| Crystal | Symmetry | System | Functional | Remark | Result | measured |
|---|---|---|---|---|---|---|
| MgHf2O5 | Cmcm | - | MS2 | doubtful | effective mass of electrons 0.48 mₑ | - |
| Ga3AlP2As2 | Cm | external pressure of 2 GPa | r²SCAN | - | computed minimum direct band gap 1.828 eV | - |
| Ni2MnGa | I4/mmm | at 15 GPa | LDA | - | total magnetic moment per atom 0.9 μB/atom | Ni2MnGa (L21, Fm-3m) at ambient pressure: saturation moment per atom 1.04 μB (spontaneous magnetisation at 4.2 or 5 K) |
| C10H24Cu2N4O8 | P-1 | - | r2SCAN+D3(BJ) | not the ground state | softest optical mode frequency at q = 0 (negative if unstable) 54.59 cm-1 | - |
| Pt5Mn3 | P4/mmm | - | PET-OMat-S (machine-learned potential) | not the ground state | G_VRH 64.65 GPa; Hill-averaged Young's modulus 170.8 GPa; elastic modulus C11 273.1 GPa; elastic modulus C12 87.75 GPa; elastic modulus C13 126.3 GPa; elastic modulus C33 207.7 GPa | - |
| K2TaBr6 | Fm-3m | - | SevenNet-l3i5 (machine-learned potential) | - | E_f -1.4 eV/atom | - |
| AgLuO2 | P6_3/mmc | - | PBEsol | doubtful | hole effective mass m_h* harmonically averaged over directions 1.254 mₑ | - |
| Sn3Nb2S10 | C2/m | - | mBEEF | doubtful: it includes the strain energy of another functional's geometry | E_f -0.6 eV/atom | - |
| ZrSi3 | Pm-3m | - | r²SCAN | - | volume per atom 16 Å³ per atom | - |
| CoPt | P-3m1 | +1% biaxial strain in the (0001) plane | EAM (force field) | - | volume per atom 13 Å³ per atom | unstrained CoPt (P4/mmm): volume 13.34 Å³/atom (diffraction) |
| Cd3Tm | Pm-3m | - | r²SCAN | - | DOS near E_F (about ±0.2 eV) 2.153 states/eV per atom; mean magnitude of the group velocity on the Fermi surface 2.210 10⁵ m/s; spin polarization around the Fermi energy -72.35 %; maximum local spin moment 1.397 Bohr magnetons | - |
| alpha-V2Mg2O7 | - | -2% uniaxial strain parallel to [010] | N12 | - | E_strain 2.176 meV per atom; tension-positive uniaxial stress -2.769 GPa | - |